Computed values

Compound	Symmetry	System	lab value	Method	Remark	Result
tetragonal LaPt$_{2}$B$_{2}$C(100) surface	I4/mmm	d$_{slab}$ = 5.8 Å	-	r2SCAN+SOC	-	work function 4.11 eV
tetragonal Y$_{2}$TaNbSi$_{2}$	P$\bar{4}$m2	neutral Y$_{i}$, calculated in a cell of 24 atoms	-	DFT (LDA)	-	density of states within about 0.4 eV of the Fermi level 0.645 states/eV per atom
MgZrCo	Cmcm	-	-	MACE-MPA-0 (machine-learned potential)	doubtful: it relaxed to a cell whose proportions differ from the given one's by over 8%	lowest optical phonon at the zone centre (negative if imaginary) 81.52 cm⁻¹
tetragonal Hf$_{2}$PdAu$_{3}$	P4mm	Ti$_{Hf}$ (next to 9 Au and 1 Pd), site fraction 1/8	-	hybrid DFT (HSE06)	-	substitution energy 0.59 eV
tetragonal TiNb$_{2}$Ru$_{6}$Al$_{3}$	I4/mmm	neutral V$_{Ru}$ (next to 4 Al and 4 Nb), pure-element reservoirs, 24-atom supercell	-	DFT-PBEsol	-	formation energy 2.29 eV
Ra2Sn	Fm-3m	-	-	PET-MAD-S 1.6 (machine-learned potential)	-	longitudinal speed of sound in a polycrystal 2.480 km/s; transverse speed of sound in a polycrystal 1.484 km/s; elastic Debye temperature 131.0 K
trigonal Ta$_{5}$VC$_{3}$	P3m1	neutral v$_{Ta}$ (site 3 of 5), calculated in a cell of 36 atoms	-	hybrid DFT (HSE06)	-	density of states within about 0.4 eV of the Fermi level 0.275 states/eV per atom
monoclinic Ti$_{2}$Cr$_{2}$C$_{3}$(001) surface	C2/m	d$_{slab}$ = 14.4 Å	-	mBEEF	-	spin polarisation near the Fermi level 29.17 %; largest spin moment on one atom 2.542 μB
Ag2 Ge1 Hg1 O2 Te2	C2	-	-	DFT-PBEsol	-	theoretical band gap 0.00 eV
monoclinic ordered Ge$_{0.6875}$Si$_{0.3125}$	Cm	neutral V$_{Si}$ (site 3 of 5), calculated in a cell of 48 atoms	-	DFT-PBEsol	doubtful	net spin moment of the cell 0.418 μB; largest spin moment on one atom 0.038 μB
trigonal Ag$_{4}$Cu$_{5}$	P3m1	-	-	vdW-DF-cx	-	density of states within about 0.4 eV of the Fermi level 0.285 states/eV per atom
NaLiNb2Te4	C2/m	-	-	DFT-PBEsol	-	theoretical band gap 0.44 eV
trigonal SrCa$_{2}$Te$_{3}$(11$\bar{2}$0) surface	P$\bar{3}$m1	d$_{slab}$ = 13.6 Å	-	hybrid DFT (HSE06)	-	theoretical band gap 2.29 eV
trigonal AuAgCuIn(11$\bar{2}$0) surface	P3m1	d$_{slab}$ = 8.9 Å	-	SOGGA	doubtful: it includes the strain energy of another functional's geometry	surface energy 0.81 J/m2
tetragonal FePt$_{3}$	P4/mmm	Al$_{Pt}$ (site 2 of 2), site fraction 1/24	-	DFT (r2SCAN)	-	lattice constant a 3.913 Å; lattice constant c 3.816 Å; mean distance from the doped site to its 12 nearest neighbours 2.722 Å; change in volume per atom -0.286 %
Ti2Ru3IrAl2	P4/mmm	Mo substituting for Ru (next to 4 Al and 4 Ti), 1 in 12	-	DFT-PBEsol	-	density of states within about 0.4 eV of the Fermi level 0.479 states/eV per atom
rhombohedral Zr$_{3}$Pd$_{4}$	R$\bar{3}$	Pt$_{Pd}$ (site 2 of 3), site fraction 1/16	-	PET-MAD-S 1.6 (machine-learned potential)	-	substitution energy -0.70 eV
hexagonal VRu$_{3}$	P6$_{3}$/mmc	-	-	hybrid DFT (HSE06)	doubtful: it includes the strain energy of another functional's geometry	formation energy -0.13 eV/atom
orthorhombic Pb$_{3}$O$_{4}$	Pbam	Sn$_{Pb}$ (site 1 of 2), site fraction 1/12	Pb3O4 (P42/mbc): band gap 2.1 eV (n-type)	HISS	-	theoretical widest gap near the Fermi level 2.401 eV; theoretical gap between filled and empty levels 2.401 eV
Hf3Si2	P4/mbm	-	a = 6.988, c = 3.675 Å (X-ray diffraction)	DFT (r2SCAN)	-	lattice constant a 7.002 Å; lattice constant c 3.659 Å
orthorhombic MoCo$_{2}$(001) surface	Cmcm	d$_{slab}$ = 6.1 Å	-	hybrid DFT (HSE06)	doubtful: it includes the strain energy of another functional's geometry	surface energy 0.79 J/m2
La6SnP2Se3	P-1	-	-	hybrid DFT (HSE06)	-	density of states within about 0.4 eV of the Fermi level 0.296 states/eV per atom
tetragonal ScTe(110) surface	P4/nmm	d$_{slab}$ = 8.4 Å	-	PET-OMAD-S (machine-learned potential)	-	surface energy 0.47 J/m2
UNi2P2	I4/mmm	neutral Ni vacancy, 25-atom cell, from the pure elements	-	PET-OMat-S (machine-learned potential)	-	formation energy 0.81 eV